* MnPd5 in P-62m: DFT-HSE06 (remark: not the ground state) formation energy -0.36 eV per atom
* Al6P2AsSb3 in P3m1: DFT-r2SCAN formation energy -0.41 eV per atom
* AgCu6Ge in P-6m2: DFT-r2SCAN formation energy 0.05 eV per atom
* V3PdN in Pm-3m: DFT-PBEsol formation energy -0.73 eV per atom
* Ti4Fe in I4/m: AM05 formation energy -0.17 eV per atom
* KCaBiI6 in P312: r2SCAN+D3(BJ)-ATM (remark: doubtful: it includes the strain energy of another functional's geometry) formation energy -1.46 eV per atom
* AlNbO4 in F-43m: MACE-MPA-0 (machine-learned potential) formation energy -2.91 eV per atom
* SnHfF6 in Fm-3m: PET-MAD-S 1.6 (machine-learned potential) formation energy -3.40 eV per atom
* InPbSb2 in R-3m: DFT-r2SCAN formation energy -0.02 eV per atom
* ScZr2N3 in Immm: DFT-HSE06 (remark: doubtful: it includes the strain energy of another functional's geometry) formation energy -1.96 eV per atom
* InTe in Fmm2: vdW-DF-C09 formation energy -0.27 eV per atom; vs measured: InTe (I4/mcm): formation enthalpy = -71.2 kJ/mol (298.15 K, direct synthesis in a calorimetric bomb)
* InScB2Sb4 in I-42m: DFT-HSE06 (remark: doubtful: it includes the strain energy of another functional's geometry) formation energy 0.17 eV per atom
* AgCu3 in Cmmm: DFT-HSE06 (remark: doubtful: it includes the strain energy of another functional's geometry) formation energy 0.09 eV per atom
* β-BaZrF6: DFT-r2SCAN formation energy -4.17 eV per atom
* Mg3Al in Pm-3m: DFT-PBEsol formation energy 0.01 eV per atom
* ordered Ga0.25Sc0.25Al0.5N in Cm: DFT-HSE06 formation energy -1.15 eV per atom
* RhCu2In in I-4m2: vdW-DF2 formation energy -0.05 eV per atom
* Sr4PtAu in P4/mmm: DFT-r2SCAN formation energy -0.63 eV per atom
* ordered AlP0.6As0.4 in Imm2: PET-OMAD-S (machine-learned potential) formation energy -0.51 eV per atom
* Sc2Au4ZnGa in P4/mmm: DFT-PBEsol formation energy -0.64 eV per atom
* Pt4Se3S5 in Pm: rev-vdW-DF2 formation energy -0.45 eV per atom
* ordered Mg0.2Hg0.4Zn0.4Se in I-4m2: DFT-PBEsol formation energy -0.57 eV per atom
* Nb2AsP in Cm: DFT (LDA) formation energy -0.94 eV per atom
* Nb2MoRu in P4/mmm: PET-OMAD-S (machine-learned potential) formation energy -0.22 eV per atom